Calculations on FeMnSr2O6 (P4/mmm, #123) with SevenNet-l3i5 (machine-learned potential) yield a second-order elastic constant C44 of 76.84 GPa, a VRH Poisson's ratio of 0.257, a vL (polycrystal) of 6.040 km s⁻¹, a transverse wave speed cT in a polycrystalline solid of 3.452 km s⁻¹ and an elastic-constant Debye temperature TD of 500.1 K.
Experimentally, TiAl (γ, P4/mmm) has a Poisson's ratio of 0.238. With PET-OMAD-S (machine-learned potential), we obtain for gamma-titanium aluminide a second-order elastic constant C44 of 109.6 GPa, a VRH Poisson's ratio of 0.255, a vL (polycrystal) of 6.952 km s⁻¹, a transverse wave speed cT in a polycrystalline solid of 3.988 km s⁻¹ and an elastic-constant Debye temperature TD of 525.9 K.
Calculations on NbN (niobium nitride) (I41md, #109) with PET-MAD-S 1.6 (machine-learned potential) yield a second-order elastic constant C44 of 194.8 GPa.
Measurements on Pb (Fm-3m) find a longitudinal speed of sound of 2.16 km/s (polycrystal, 295 K), a transverse speed of sound of 0.7 km/s (isotropic) and a Debye temperature of 105 K (compiled low-temperature limit). Measurements on Pb (fcc, Fm-3m) find a Poisson's ratio of 0.44 (298 K). With PET-OMat-S (machine-learned potential), we obtain for hcp Pb (P63/mmc) a second-order elastic constant C44 of 5.07 GPa, a VRH Poisson's ratio of 0.422, a vL (polycrystal) of 2.144 km s⁻¹, a transverse wave speed cT in a polycrystalline solid of 0.788 km s⁻¹ and an elastic-constant Debye temperature TD of 83.50 K.
Calculations on delta-tungsten mononitride with PET-OMat-S (machine-learned potential) yield a second-order elastic constant C44 of 87.30 GPa, a VRH Poisson's ratio of 0.337, a vL (polycrystal) of 5.922 km s⁻¹, a transverse wave speed cT in a polycrystalline solid of 2.938 km s⁻¹ and an elastic-constant Debye temperature TD of 450.2 K.
Calculations on Zr2BiKO6 (P4/mmm, #123) with CHGNet 0.3.0 (machine-learned potential) yield a second-order elastic constant C44 of 46.31 GPa, a VRH Poisson's ratio of 0.338, a vL (polycrystal) of 6.132 km s⁻¹, a transverse wave speed cT in a polycrystalline solid of 3.030 km s⁻¹ and an elastic-constant Debye temperature TD of 415.2 K.
With GGA-PBEsol, we obtain for AlSnS2F (P4/mmm, #123) a second-order elastic constant C44 of 48.53 GPa.
With PET-MAD-S 1.6+D3(BJ) (machine-learned potential), we obtain for Mg3CdS3Se (P3m1, #156) a second-order elastic constant C44 of 16.62 GPa, a VRH Poisson's ratio of 0.354, a vL (polycrystal) of 5.119 km s⁻¹, a transverse wave speed cT in a polycrystalline solid of 2.435 km s⁻¹ and an elastic-constant Debye temperature TD of 283.5 K.